Computed values

Task: estimate the r2SCAN meta-GGA result for tetragonal Pd5ScTe (space group P4/mmm, no. 123).
Answer: atomic volume 17 Å^3/atom

Task: estimate the r2SCAN meta-GGA result for monoclinic Pt8Ni2Ti (space group C2/m, no. 12).
Answer: density of states at the Fermi level with spin-orbit coupling 0.91 per eV per atom and atomization energy per atom with SOC 5.36 eV atom⁻¹

Q: What does r2SCAN shifted to the HSE06 gap give for ZnGeAsP (space group I212121)?
A: The refractive index at 589 nm for light polarized along a is 3.94, the refractive index at 589 nm for light polarized along b is 3.92 and the nc(589 nm) is 3.98.

Q: What does r2SCAN+rVV10 give for orthorhombic BiSr2SbSe5 (space group Cmc21, no. 36)?
A: The Se 4p orbital occupancy per atom is 4.9 and the selenium 4p band centre (filled states only, valence band top at zero) is -3.23 eV.

Q: What does r2SCAN meta-GGA give for tetragonal GaPd6Fe (space group P4/mmm, no. 123)?
A: The unscreened plasma energy of the conduction electrons is 4.60 eV, the lowest of the three principal unscreened plasma energies is 4.54 eV, the LSPR quality factor −ε′/ε″ (λ = 633 nm) is 0.32, the solar absorptance αs (opaque) is 34 %, the light transmittance τv of a 10 nm layer is 16 % and the spectral width of the hyperbolic regime is 0.00 eV.

Q: What does r2SCAN+U shifted to the HSE06 gap give for tetragonal ULiF5 (space group I41/a, no. 88)?
A: The direct optical absorption onset E_onset at 1 μm⁻¹ is 3.56 eV, the calculated absorption onset relative to the band gap is 0.22 eV, the direct optical absorption onset E_onset at 10 μm⁻¹ is 6.89 eV, the coefficient of direct absorption for 589 nm light is 0.00 per μm and the ideal solar cell efficiency for a 0.5 μm thick absorber with direct absorption only is 1.1 %.

Task: estimate the r2SCAN meta-GGA result for Rh2CoSb (space group I4/mmm).
Answer: saturation magnetic polarisation Js 0.44 T and spin polarisation at the Fermi level 5 %
In experiments on it, the saturation moment per atom is 0.65 μB (tetragonal D0_22 Heusler, single crystal, 2 K, magnetometry).

Q: What does r2SCAN meta-GGA give for SrYNi2As2 (space group P-3m1)?
A: The interband imaginary permittivity ε″ at 0.5 eV is 23, the interband imaginary permittivity ε″ at 0.75 eV is 25, the interband imaginary permittivity ε″ at 1 eV is 23, the interband imaginary permittivity ε″ at 1.25 eV is 14, the interband imaginary permittivity ε″ at 1.5 eV is 9.7 and the interband imaginary permittivity ε″ at 2 eV is 12.

Task: estimate the r2SCAN + spin-orbit coupling result for triclinic V4Ga3Cs3O16 (space group P-1, no. 2).
Answer: spin splitting ΔEVB 0.00 meV, valence-band spin-splitting constant 0.00 eV Å, conduction band spin-splitting energy 0.00 meV and conduction-band spin-splitting coefficient α 0.00 eV Å

Q: What does r2SCAN meta-GGA give for cubic AlWMn2 (space group Fm-3m, no. 225)?
A: The DOS(EF) is 0.38 per eV per atom.

Task: estimate the r2SCAN meta-GGA result for rhombohedral ScY3S6 (space group R-3, no. 148).
Answer: principal component of the electric field gradient at the yttrium site -4.96 ×10²¹ V/m² and η of the EFG at Y 0.34

Q: What does r2SCAN meta-GGA give for orthorhombic Ga9Co4Ti11 (space group Cmmm, no. 65)?
A: The Ti 3d orbital occupancy per atom is 2.9, the centroid of the occupied Ti 3d PDOS (EF = 0) is -1.90 eV, the Co 3d orbital occupancy per atom is 7.8, the centroid of the occupied Co 3d PDOS (EF = 0) is -2.44 eV, the Ga 4s orbital occupancy per atom is 1.1 and the centroid of the occupied Ga 4s PDOS (EF = 0) is -7.13 eV.

Q: What does r2SCAN meta-GGA give for rhombohedral Sn2S3O12 (space group R-3, no. 148)?
A: The electron eff. mass (ab plane) is 3.2 m_0 and the electron effective mass along c is 34 m_0.

Q: What does r2SCAN meta-GGA give for FeNi4Zn5 (space group P4/mmm)?
A: The principal component of the electric field gradient at the iron site is 5.83 ×10²¹ V/m² and the η of the EFG at Fe is 0.00.

Task: estimate the r2SCAN meta-GGA result for monoclinic ZnAgBaF6 (space group C2, no. 5).
Answer: enthalpy of formation -2.7 eV atom⁻¹

Q: What does r2SCAN+U give for orthorhombic CoNiCuO4 (space group Imma, no. 74)?
A: The atomic volume is 9 Å^3/atom.

Task: estimate the r2SCAN+rVV10 result for alpha-BiI (space group C2/m, no. 12).
Answer: first-neighbor distance r(Bi–Bi) 3.03 Å and shortest Bi–I distance 3.10 Å

Q: What does HSE06 hybrid DFT give for monoclinic IrLi5O4 (space group C2/m, no. 12)?
A: The calculated band gap is 1.7 eV.

Q: What does r2SCAN meta-GGA give for orthorhombic Sn3La7N2 (space group Cmmm, no. 65)?
A: The atomic volume is 28 Å^3/atom.

Q: What does r2SCAN meta-GGA give for Zr2FeCo2 (space group Immm)?
A: The stiffness matrix element C11 is 197 GPa, the stiffness matrix element C12 is 123 GPa, the stiffness matrix element C13 is 102 GPa, the stiffness matrix element C22 is 216 GPa, the stiffness matrix element C23 is 105 GPa and the stiffness matrix element C33 is 223 GPa.

Task: estimate the r2SCAN+rVV10 result for triclinic C16H12BrMnN2O3S (space group P-1, no. 2).
Answer: N 2p orbital occupancy per atom 3.4, nitrogen 2p band centre (filled states only, valence band top at zero) -5.50 eV, H 1s orbital occupancy per atom 0.7, hydrogen 1s band centre (filled states only, valence band top at zero) -6.25 eV, Mn 3d orbital occupancy per atom 5.9 and manganese 3d band centre (filled states only, valence band top at zero) -1.82 eV

Q: What does r2SCAN+rVV10 give for orthorhombic PtCs6Cl2 (space group Pnnm, no. 58)?
A: The mean Bader effective charge QB of Cs is 0.54 e, the mean Bader effective charge QB of Pt is -1.45 e and the mean Bader effective charge QB of Cl is -0.90 e.

Task: estimate the r2SCAN+rVV10 shifted to the HSE06 gap result for cubic Ga3InSb4 (space group P-43m, no. 215).
Answer: coefficient of direct absorption for 589 nm light 33 per μm and ideal solar cell efficiency for a 0.5 μm thick absorber with direct absorption only 15.1 %

Task: estimate the r2SCAN+rVV10 result for triclinic C12H9CdN3O4 (space group P-1, no. 2).
Answer: enthalpy of formation -0.3 eV atom⁻¹